crystal & space group & system & method & remark & mean atomic volume [Å³ per atom] & observed \\
\hline
γ-GaSe & R3m & - & PET-OMat-S+D3(BJ) (machine-learned potential) & - & 24.5 & GaSe (P63/mmc): volume 24.13 Å³/atom (diffraction) \\
FeGe2Ti2 & P4/mbm & - & GAM & doubtful: it relaxed to a cell whose proportions differ from the given one's by over 8% & 14.9 & - \\
CuFSSr & P4/nmm & uniaxially strained by -3.6% along [001] & PBEsol+D3(BJ) & - & 15.5 & unstrained CuFSSr (P4/nmm): volume 16.94 Å³/atom (diffraction) \\
C6H14Cl4CoP2 & P21/c & - & r2SCAN+rVV10 & - & 11.3 & - \\
Zr2PdLi3Al2 & P3m1 & - & DFT (PBEsol) & - & 16.5 & - \\
InScYZn & F-43m & - & PET-MAD-S 1.6 (machine-learned potential) & - & 22.6 & - \\
C10HgMn2O10 & P-1 & - & rVV10 & - & 15.3 & volume 16.19 Å³/atom (diffraction) \\
C5H7N11O6 & P-1 & - & rVV10 & - & 9.8 & volume 9.97 Å³/atom (150 K, diffraction) \\
Chevrel-phase Mo3S4 & - & - & DFT (PBEsol) & - & 18.7 & volume 18.99 Å³/atom (diffraction) \\
CdSe3SnZn & P3m1 & - & r2SCAN meta-GGA & - & 22.8 & - \\
Mo2NbO8V & P2/m & biaxial ε∥ = -0.5%, (100) plane & r2SCAN meta-GGA & - & 10.8 & - \\
Al2CuIr2MnZr2 & P-4m2 & P-4m2 atomic arrangement with 100% mixed pairs & r2SCAN meta-GGA & - & 15.2 & - \\